{"formula": "tetragonal hafnium oxide", "xc": "r2SCAN", "calculated direct band gap [eV]": 5.335, "lab value": "HfO2 (monoclinic, P21/c): smallest direct gap = 5.61 eV (powder, 300 K, diffuse reflectance)"}
{"formula": "CaB2C2(100) surface", "sg": "I4/mcm, no. 140", "case": "film 10.7 angstroms in thickness", "xc": "r2SCAN", "calculated direct band gap [eV]": 1.775}
{"formula": "Al3In2P2As3(100) surface", "sg": "C2, no. 5", "case": "film 18.2 angstroms in thickness", "xc": "PBEsol", "calculated direct band gap [eV]": 1.088}
{"formula": "Bi3SbS6", "case": "(110) slab, thickness: approx. 8 Å, indexing: ordered cell, substitution: Te for outermost S", "xc": "LDA (VWN)", "calculated direct band gap [eV]": 0.529}
{"formula": "Ti2Hf3S5Se5", "sg": "Cm, no. 8", "case": "ultrathin sheet, 1-layer slab", "xc": "HSE06+D3(BJ)", "calculated direct band gap [eV]": 0.896}
{"formula": "TeSe2", "sg": "C2", "case": "sheet, 3 layers", "xc": "HSE06+D3", "calculated direct band gap [eV]": 2.088, "mh* (harmonic average over directions) [m_0]": 0.477}
{"formula": "Na2Tl3Br5", "case": "(100) film, about 13 Å thick (on the ordered crystal's own axes), with Ag for the outermost Tl", "xc": "HSE12+SOC", "calculated direct band gap [eV]": 3.799}
{"formula": "ThNAt", "sg": "P4/nmm, no. 129", "case": "ultrathin sheet, 3L", "xc": "r2SCAN+rVV10", "calculated direct band gap [eV]": 2.957}
{"formula": "HgZn4Te5 (mercury zinc telluride)", "sg": "R3m, no. 160", "case": "(11-20) slab, film 8.7 angstroms in thickness", "xc": "HSE06", "calculated direct band gap [eV]": 2.163}
{"formula": "hafnium germanate(100) surface", "sg": "P4/nbm, no. 125", "case": "film 12.7 angstroms in thickness", "xc": "r2SCAN", "calculated direct band gap [eV]": 4.359}
{"formula": "LaBS3", "sg": "P21/m, no. 11", "xc": "HSE06", "calculated direct band gap [eV]": 2.287, "mh* (harmonic average over directions) [m_0]": 0.502, "lab value": "LaBS3 (Pna21): band gap = 2.9 eV (powder, diffuse reflectance)"}
{"formula": "HgCd4STe4", "sg": "R3m, no. 160", "xc": "HISS", "calculated direct band gap [eV]": 1.026, "mh* (harmonic average over directions) [m_0]": 0.227}
{"formula": "intermetallic RbBaHgBi(110) surface", "sg": "F-43m, no. 216", "case": "film 8.9 angstroms in thickness", "xc": "HSE06", "calculated direct band gap [eV]": 0.645}
{"formula": "aluminum niobate(010) surface", "sg": "P21212, no. 18", "case": "film 7.4 angstroms in thickness", "xc": "GW (G0W0 from r2SCAN)", "calculated direct band gap [eV]": 4.928}
{"formula": "ZrSn2S6", "sg": "P-31m", "case": "sheet, 1 layer", "xc": "mTASK", "calculated direct band gap [eV]": 2.093}
{"formula": "scandium(III) sulfide", "sg": "P-3m1, no. 164", "xc": "PBEsol", "calculated direct band gap [eV]": 2.253, "lab value": "Sc2S3 (Fddd): band gap = 2.8 eV"}